Crystal & Space group & Method & Remark & Result & lab value \\
\hline
CoSb2O6 & P42/mnm & r2SCAN+U & - & maximum on-site magnetic moment 2.61 Bohr magnetons; spontaneous magnetization 0.00 T; energy of the lowest non-ferromagnetic order relative to the ferromagnetic state -4 meV per magnetic atom & ordered moment 3.3 μB (powder, for Co, neutron diffraction) \\
BiSc$_{2}$Tm & #123 & r²SCAN & 4f moments left out & maximum on-site magnetic moment 0.83 Bohr magnetons; spontaneous magnetization 0.35 T; absolute spin polarisation at the Fermi level 30 %; energy of the lowest non-ferromagnetic order relative to the ferromagnetic state 35 meV per magnetic atom & - \\
Mn$_{2}$Lu & #63 & r²SCAN & - & maximum on-site magnetic moment 3.57 Bohr magnetons; spontaneous magnetization 0.01 T; absolute spin polarisation at the Fermi level 28 % & - \\
Pd$_{5}$Fe & #65 & r²SCAN & - & maximum on-site magnetic moment 3.59 Bohr magnetons; spontaneous magnetization 0.70 T; absolute spin polarisation at the Fermi level 66 %; energy of the lowest non-ferromagnetic order relative to the ferromagnetic state 72 meV per magnetic atom & - \\
L21 FeCo$_{2}$Ge & - & revTPSS & - & maximum on-site magnetic moment 2.91 Bohr magnetons; spontaneous magnetization 1.48 T; absolute spin polarisation at the Fermi level 35 %; energy of the lowest non-ferromagnetic order relative to the ferromagnetic state 108 meV per magnetic atom & saturation moment per atom 1.525 μB (polycrystal, magnetometry) \\
Sn$_{5}$GaMn$_{6}$Hf & #187 & r²SCAN & - & maximum on-site magnetic moment 3.49 Bohr magnetons; spontaneous magnetization 0.00 T; absolute spin polarisation at the Fermi level 0.00 %; energy of the lowest non-ferromagnetic order relative to the ferromagnetic state -22 meV per magnetic atom & - \\
NaCu$_{5}$O$_{8}$Se$_{2}$Cl$_{3}$ & #62 & r2SCAN+U & - & maximum on-site magnetic moment 0.69 Bohr magnetons; spontaneous magnetization 0.00 T; energy of the lowest non-ferromagnetic order relative to the ferromagnetic state -8 meV per magnetic atom & - \\
CoO2 & C2/m & r2SCAN+U & - & maximum on-site magnetic moment 0.88 Bohr magnetons; spontaneous magnetization 0.00 T; energy of the lowest non-ferromagnetic order relative to the ferromagnetic state -11 meV per magnetic atom & - \\
Y3VO6 & R-3 & r2SCAN+U & the magnetic order is undecided & maximum on-site magnetic moment 1.59 Bohr magnetons; spontaneous magnetization 0.17 T; energy of the lowest non-ferromagnetic order relative to the ferromagnetic state 0.0 meV per magnetic atom & - \\
VNa$_{2}$O$_{3}$ & #62 & r²SCAN & the magnetic order is undecided & maximum on-site magnetic moment 0.72 Bohr magnetons; spontaneous magnetization 0.16 T; energy of the lowest non-ferromagnetic order relative to the ferromagnetic state 0.0 meV per magnetic atom & - \\
NbTiCrSe$_{4}$ & #8 & r²SCAN & - & maximum on-site magnetic moment 3.20 Bohr magnetons; spontaneous magnetization 0.00 T; absolute spin polarisation at the Fermi level 0.00 %; energy of the lowest non-ferromagnetic order relative to the ferromagnetic state -5 meV per magnetic atom & - \\
MnKCl$_{3}$ & #62 & r2SCAN+rVV10 & - & maximum on-site magnetic moment 4.38 Bohr magnetons; spontaneous magnetization 0.00 T; energy of the lowest non-ferromagnetic order relative to the ferromagnetic state -1 meV per magnetic atom & ordered moment 3.78 μB (orthorhombic, for Mn, 1.4 K) \\
Ir$_{2}$LaO$_{6}$ & #162 & r²SCAN & - & maximum on-site magnetic moment 0.63 Bohr magnetons; spontaneous magnetization 0.00 T; energy of the lowest non-ferromagnetic order relative to the ferromagnetic state -7 meV per magnetic atom & - \\
Zn$_{3}$Co & #139 & r²SCAN & - & maximum on-site magnetic moment 1.28 Bohr magnetons; spontaneous magnetization 0.24 T; absolute spin polarisation at the Fermi level 53 % & - \\
cubic quadruple perovskite Mn$_{7}$PbO$_{12}$ & - & r²SCAN & - & maximum on-site magnetic moment 3.36 Bohr magnetons; spontaneous magnetization 1.54 T; absolute spin polarisation at the Fermi level 100 % & Mn7PbO12 (R-3): ordered moment 3.64 μB (for Mn, the largest of three sites' main Fourier components, at 1.5 K, by neutron diffraction, on a powder) \\
Al$_{2}$Ti$_{3}$ & #166 & r²SCAN & - & maximum on-site magnetic moment 0.76 Bohr magnetons; spontaneous magnetization 0.21 T; absolute spin polarisation at the Fermi level 34 %; energy of the lowest non-ferromagnetic order relative to the ferromagnetic state 11 meV per magnetic atom & - \\
AlV & #123 & r²SCAN & - & maximum on-site magnetic moment 1.74 Bohr magnetons; spontaneous magnetization 0.00 T; absolute spin polarisation at the Fermi level 0.00 %; energy of the lowest non-ferromagnetic order relative to the ferromagnetic state -45 meV per magnetic atom & - \\
WNiO$_{4}$ & #14 & r²SCAN & - & maximum on-site magnetic moment 1.62 Bohr magnetons; spontaneous magnetization 0.00 T; energy of the lowest non-ferromagnetic order relative to the ferromagnetic state -12 meV per magnetic atom & WNiO4 (P2/c): ordered moment 2.25 μB (for Ni, by neutron diffraction, on a single crystal) \\
BaCu(PO4)F & P212121 & r2SCAN+U & the magnetic order is undecided & maximum on-site magnetic moment 0.76 Bohr magnetons; spontaneous magnetization 0.11 T; energy of the lowest non-ferromagnetic order relative to the ferromagnetic state 0.0 meV per magnetic atom & - \\
TbCo9Si2 & I41/amd & r²SCAN & 4f moments left out & maximum on-site magnetic moment 1.59 Bohr magnetons; spontaneous magnetization 1.01 T; absolute spin polarisation at the Fermi level 36 %; energy of the lowest non-ferromagnetic order relative to the ferromagnetic state 64 meV per magnetic atom & saturation moment per atom 0.167 μB \\
Co$_{3}$RbO$_{6}$ & #12 & HSE & - & maximum on-site magnetic moment 1.01 Bohr magnetons; spontaneous magnetization 0.00 T; energy of the lowest non-ferromagnetic order relative to the ferromagnetic state -22 meV per magnetic atom & - \\
Co$_{3}$Fe$_{2}$Ge & #164 & r²SCAN & - & maximum on-site magnetic moment 3.14 Bohr magnetons; spontaneous magnetization 1.84 T; absolute spin polarisation at the Fermi level 71 %; energy of the lowest non-ferromagnetic order relative to the ferromagnetic state 99 meV per magnetic atom & - \\
Ti6Sn2O & I4/mmm & r²SCAN & - & maximum on-site magnetic moment 0.51 Bohr magnetons; spontaneous magnetization 0.00 T; absolute spin polarisation at the Fermi level 0.00 %; energy of the lowest non-ferromagnetic order relative to the ferromagnetic state -81 meV per magnetic atom & - \\
Cr$_{2}$Sr$_{3}$O$_{8}$ & #166 & r²SCAN & the magnetic order is undecided & maximum on-site magnetic moment 0.75 Bohr magnetons; spontaneous magnetization 0.13 T; absolute spin polarisation at the Fermi level 100 %; energy of the lowest non-ferromagnetic order relative to the ferromagnetic state 0.0 meV per magnetic atom & Cr2Sr3O8 (monoclinic, orbitally ordered, C2/c): saturation moment per atom 0.1515 μB (single crystal, in a saturating field, 1.5 K, pulsed high-field magnetisation) \\
Ga$_{2}$Mn$_{6}$C & #123 & r²SCAN & - & maximum on-site magnetic moment 3.86 Bohr magnetons; spontaneous magnetization 0.49 T; absolute spin polarisation at the Fermi level 18 %; energy of the lowest non-ferromagnetic order relative to the ferromagnetic state -78 meV per magnetic atom & - \\
In$_{4}$Ni$_{2}$Mn & #123 & r²SCAN & - & maximum on-site magnetic moment 3.78 Bohr magnetons; spontaneous magnetization 0.00 T; absolute spin polarisation at the Fermi level 0.00 %; energy of the lowest non-ferromagnetic order relative to the ferromagnetic state -16 meV per magnetic atom & - \\
CoMn$_{3}$Si$_{4}$ & #146 & r²SCAN & - & maximum on-site magnetic moment 2.11 Bohr magnetons; spontaneous magnetization 0.79 T; absolute spin polarisation at the Fermi level 57 %; energy of the lowest non-ferromagnetic order relative to the ferromagnetic state 34 meV per magnetic atom & - \\
Fe$_{6}$BC & #26 & r²SCAN & - & maximum on-site magnetic moment 2.64 Bohr magnetons; spontaneous magnetization 2.11 T; absolute spin polarisation at the Fermi level 48 %; energy of the lowest non-ferromagnetic order relative to the ferromagnetic state 87 meV per magnetic atom & - \\
Ti$_{2}$Si$_{2}$O$_{7}$ & #12 & r2SCAN+rVV10 & - & maximum on-site magnetic moment 0.69 Bohr magnetons; spontaneous magnetization 0.00 T; energy of the lowest non-ferromagnetic order relative to the ferromagnetic state -3 meV per magnetic atom & - \\
FeMn$_{2}$O$_{5}$ & #63 & r2SCAN+rVV10 & - & maximum on-site magnetic moment 3.71 Bohr magnetons; spontaneous magnetization 0.27 T; absolute spin polarisation at the Fermi level 100 %; energy of the lowest non-ferromagnetic order relative to the ferromagnetic state -87 meV per magnetic atom & - \\
WLuO$_{4}$ & #13 & r2SCAN+U+rVV10 & - & maximum on-site magnetic moment 0.39 Bohr magnetons; spontaneous magnetization 0.00 T; energy of the lowest non-ferromagnetic order relative to the ferromagnetic state -2 meV per magnetic atom & - \\
L21 AlVCo$_{2}$ & - & r²SCAN & - & maximum on-site magnetic moment 1.12 Bohr magnetons; spontaneous magnetization 0.50 T; absolute spin polarisation at the Fermi level 100 %; energy of the lowest non-ferromagnetic order relative to the ferromagnetic state 105 meV per magnetic atom & ordered moment 0.92 μB (for Co), saturation moment per atom 0.4875 μB \\